DFT (PBEsol) gives a (110) slab of TaMo$_8$ (space group #139) (6.7 Å film) a near-Fermi-level density of states (DOS, window half-width ≈ 0.2 eV) of 0.974 states/eV per atom. DFT (PBEsol) gives Rb$_2$AgAuH$_6$ (space group #139) an average volume per atom of 15.1 Å³ per atom. DFT (PBEsol) predicts that Ta$_3$Ga$_2$N (space group #213) has a Poisson's ratio from the Hill-averaged bulk and shear moduli of 0.291, an isotropic aggregate V$_P$ of 5.227 km/s, a polycrystalline transverse sound velocity of 2.838 km/s and a Debye temperature derived from elastic moduli of 391.3 K. vdW-DF3-opt1 gives a neutral Pt interstitial in HfPtSi (space group P21/m) (36-atom cell) a near-Fermi-level density of states (DOS, window half-width ≈ 0.4 eV) of 0.350 states/eV per atom. HSE06 hybrid DFT predicts that a (001) slab of FrVTe$_2$ (space group #15) (11.3 Å film) has a magnetization M of 0.50 μ_B/atom. r2SCAN meta-GGA predicts that Y$_3$Fe$_8$Ni (space group #166) has an a-axis lattice constant of 5.134 angstrom and a unit-cell edge length c of 24.59 angstrom. revM06 gives the neutral point defect S$_\text{Sn}$ (next to 2 S and 4 Se) in ZrSn$_2$SSe$_5$ (space group #8) (27-atom cell) a calculated largest eigenvalue gap in the neighborhood of the Fermi level of 2.700 eV and a calculated HOMO-LUMO energy gap ΔE$_{HL}$ of 2.700 eV. r2SCAN meta-GGA gives CaAgCu$_4$ (space group #216) a near-Fermi-level density of states (DOS, window half-width ≈ 0.4 eV) of 0.397 states/eV per atom. HISS gives the neutral point defect Si$_\text{Sn}$ in SnGe$_{14}$Si (space group #156) (64-atom cell) a calculated largest eigenvalue gap in the neighborhood of the Fermi level of 0.602 eV and a calculated HOMO-LUMO energy gap ΔE$_{HL}$ of 0.602 eV. r2SCAN+D3(BJ) predicts that a (010) slab of Bi$_2$InO$_4$F (space group #12) (5.1 Å film) has a valence band maximum below the vacuum level of 5.53 eV. DFT (PBEsol) predicts that HgAuCu$_4$Sb$_2$S$_8$ (space group #38) has a ΔE$_f$ of -0.18 eV per atom. HSE06 hybrid DFT predicts that a (110) slab of Ti$_4$IrAu (space group #123) (8.6 Å film) (remark: doubtful: it includes the strain energy of another functional's geometry) has a surface energy per unit area of 2.24 J/m2. DFT (PBEsol) predicts that TaNbCo$_4$ (space group #36) has a D$_{calc}$ of 11.54 g cm⁻³, an average nearest-neighbor distance ⟨d$_{NN}$⟩ of 2.472 angstrom, an average distance d$_{avg}$ from Ta to the 16 nearest atoms of 2.784 angstrom and an average distance d$_{avg}$ from Nb to the 16 nearest atoms of 2.785 angstrom. DFT (PBEsol) predicts that the neutral point defect V$_\text{O}$ (site 3 of 4) in LaTi$_2$AlO$_6$ (space group #26) (40-atom cell) has a near-Fermi-level density of states (DOS, window half-width ≈ 0.4 eV) of 0.490 states/eV per atom. DFT (PBEsol) predicts that BaPb$_3$Se$_3$S (space group #139) has an average volume per atom of 29.5 Å³ per atom. DFT (PBEsol) gives a neutral Y-on-Ru antisite in Y4RuIr2 (space group R-3m) (28-atom cell, from the pure elements) an energy of formation of 1.71 eV. HSE06 hybrid DFT predicts that the point defect Rh$_\text{Ca}$ in fluorite calcium fluoride (1 in 8) has a calculated HOMO-LUMO energy gap ΔE$_{HL}$ of 4.403 eV, a total magnetic moment per cell of 3 μB and a largest local spin magnetic moment μ$_{spin}$ of 2.616 μB. r2SCAN meta-GGA gives a thin (100)-oriented layer of NiSiSe (about 8 Å thick) a valence band maximum below the vacuum level of 4.79 eV. PET-OMat-S (machine-learned potential) gives Bi$_3$Sb$_2$S (space group #12) a Voigt–Reuss–Hill shear modulus of 13.61 GPa, a Hill-averaged Young's modulus of 37.85 GPa, a Poisson's ratio from the Hill-averaged bulk and shear moduli of 0.390, an isotropic aggregate V$_P$ of 3.036 km/s, a polycrystalline transverse sound velocity of 1.289 km/s and a Debye temperature derived from elastic moduli of 138.9 K. In experiments on La2MnNiO6 (P21/c), the saturation moment per atom is 0.45 μB (cation-ordered double perovskite, powder, 5 K, magnetometry). HSEsol predicts that La2MnNiO6 (space group P21/c) has a magnetization M of 0.50 μ_B/atom. HSE12s predicts that La$_4$PSeS$_2$ (space group #119) has a calculated E$_{gap}$ of 0.00 eV. PET-OMAD-S (machine-learned potential) predicts that the neutral point defect Ge$_\text{Se}$ in a sheet of Ge$_2$SSe (32-atom cell, from the pure elements) has an energy of formation of 1.85 eV. DFT (PBEsol) gives a (010) slab of Au$_5$Cu (space group #38) (5.7 Å film) a surface energy per unit area of 1.08 J/m2. PET-OMat-S (machine-learned potential) gives CrMnAl$_2$ (space group #99) a second-order elastic constant C$_{44}$ of 164.6 GPa, a Poisson's ratio from the Hill-averaged bulk and shear moduli of 0.230, an isotropic aggregate V$_P$ of 7.753 km/s, a polycrystalline transverse sound velocity of 4.589 km/s and a Debye temperature derived from elastic moduli of 649.3 K.